LaIr3B2 (P6/mmm): theory against experiment

Band gap: calculated: r2SCAN+rVV10 0.00 eV; LDA (VWN) 0.00 eV; r2SCAN 0.00 eV; revTPSS 0.00 eV; optB88-vdW 0.00 eV; PBEsol+SOC 0.00 eV; rSCAN 0.00 eV; PBEsol 0.00 eV; HSE06 0.00 eV; PBE 0.00 eV; AM05+U 0.00 eV | experiment: 0 eV (CaCu5 type (hP6), a metal, no gap)
Superconducting temperature: calculated: isotropic Eliashberg theory in PBEsol 3 K; r2SCAN, by McMillan's formula 4.5 K; PBEsol+SOC 2.8 K; r2SCAN 4 K; PBEsol+SOC, by Allen and Dynes formula 3.4 K; anisotropic Eliashberg theory in PBEsol 4.3 K; r2SCAN, by Allen and Dynes formula 4.8 K; PBEsol+SOC, by McMillan's formula 3.3 K | experiment: 1.65 K (CaCu5 type (hP6))
Lattice constant c: calculated: PBEsol 3.083 Å; r2SCAN 3.108 Å | experiment: 3.116 Å (diffraction); 3.115 Å (300 K, powder XRD)